Q: What does r2SCAN+D3(BJ)-ATM give for MgBeSe₂ [I-42d, no. 122]?
A: The calculated energy band gap is 3.23 eV.

Q: What does r2SCAN+rVV10 give for Si₅C₄Ge [I-4, no. 82]?
A: The calculated energy band gap is 1.14 eV.

Q: What does DFT (r2SCAN) give for SnSi₃Ge₃C [Cm, no. 8]?
A: The calculated energy band gap is 0.00 eV.

Task: estimate the hybrid DFT (HSE06) result for Cd₃SnS₄ [I-42m, no. 121].
Answer: calculated energy band gap 1.96 eV

Task: estimate the hybrid DFT (HSE06) result for GaAl₂PSb₂ [Imm2, no. 44].
Answer: calculated energy band gap 1.12 eV

Q: What does hybrid DFT (HSE06) give for Ga₄Al₄NAs₇ [R3m, no. 160]?
A: The calculated energy band gap is 0.00 eV.

Task: estimate the DFT-PBEsol result for Ti₆P [P-31m, no. 162].
Answer: calculated energy band gap 0.00 eV

Q: What does hybrid DFT (HSE06) give for BaNbNiAs₂ [I-4m2, no. 119]?
A: The calculated energy band gap is 0.00 eV.

Q: What does DD-r2SCANH give for Sr3Sn2O7 [Cmmm]?
A: The calculated energy band gap is 4.91 eV.

Q: What does evGW0@r2SCAN give for GaAl₂As₃ [I-4m2, no. 119]?
A: The calculated energy band gap is 1.67 eV.

Task: estimate the r2SCAN+rVV10 result for AuCrSe₂ [R3m, no. 160].
Answer: calculated energy band gap 0.28 eV

Q: What does hybrid DFT (HSE06) give for BaCu2TiS3Se [P1]?
A: The calculated energy band gap is 1.92 eV.

Q: What does BEEF-vdW give for LaYPdGa [Amm2, no. 38]?
A: The calculated energy band gap is 0.00 eV.

Task: estimate the DD-r2SCANH result for Sr₂HfZr₂O₈ [C2/m, no. 12].
Answer: calculated energy band gap 7.09 eV

Task: estimate the hybrid DFT (HSE06) result for Zn₄SSe₃ [P3m1, no. 156].
Answer: calculated energy band gap 2.45 eV

Task: estimate the MS2 result for RuCo₂Ag [P3m1, no. 156].
Answer: calculated energy band gap 0.00 eV

Experiment gives RuSi (P213) a band gap of 0.31 eV (activated resistivity).
Q: What does HISS give for B2 RuSi?
A: The calculated energy band gap is 0.00 eV.

When unstrained Cu2ZnGeS4 (stannite, I-42m) is measured, the band gap is 2.25 eV (300 K, direct).
Q: What does SCAN give for stannite Cu₂ZnGeS₄ [I-42m, no. 121] (+2.4% uniaxial strain along [001])?
A: The calculated energy band gap is 0.71 eV.

Experiment gives unstrained ScGe2 (Cmcm) a band gap of 0 eV (a metal, no gap).
Q: What does r2SCAN+D3(BJ) give for ScGe2 [Cmcm] (+1% biaxial strain in the (001) plane)?
A: The calculated energy band gap is 0.00 eV.

Task: estimate the DD-r2SCANH result for CdBe₇S₅Se₃ [P3m1, no. 156].
Answer: calculated energy band gap 3.39 eV

Task: estimate the HISS+SOC result for La₂PtNiB₂N₂ [P-4m2, no. 115].
Answer: calculated energy band gap 0.00 eV

Q: What does hybrid DFT (HSE06) give for Rh₃Pt₃Au₂Zn₄ [I4/mmm, no. 139] (-0.8% uniaxial strain along [001])?
A: The calculated energy band gap is 0.00 eV.

Q: What does TM give for Cs2TaOCl5 [I4mm]?
A: The calculated energy band gap is 2.74 eV.

Q: What does OFR2 give for MgSO₄ [I-4, no. 82] (+1% uniaxial strain along [001], other dimensions held)?
A: The calculated energy band gap is 5.71 eV.

Q: What does hybrid DFT (HSE06) give for RuCuAl₂ [Fm-3m, no. 225]?
A: The calculated energy band gap is 0.00 eV.

Task: estimate the DFT (r2SCAN) result for Ba₄Hg [I4/m, no. 87].
Answer: calculated energy band gap 0.00 eV

Q: What does r2SCAN+SOC give for Mo₂IrCu [Fmmm, no. 69]?
A: The calculated energy band gap is 0.00 eV.

Q: What does DFT (LDA) give for Hf2PtNiGe2 [P-4m2]?
A: The calculated energy band gap is 0.28 eV.

Task: estimate the PBEsol+D3(BJ) result for BaAlSnH [P3m1, no. 156] (on the lattice of SrAlSnH).
Answer: calculated energy band gap 0.69 eV

Task: estimate the N12-SX result for HfPtZn₄ [P6/mmm, no. 191].
Answer: calculated energy band gap 0.00 eV

Q: What does M05 give for Mg₂GaPN₄ [Pmn2₁, no. 31] (-1.6% biaxial strain in the (001) plane)?
A: The calculated energy band gap is 5.48 eV.

Q: What does hybrid DFT (HSE06) give for CaIn2P2 [R-3m] (on the lattice of SrIn2P2)?
A: The calculated energy band gap is 0.83 eV.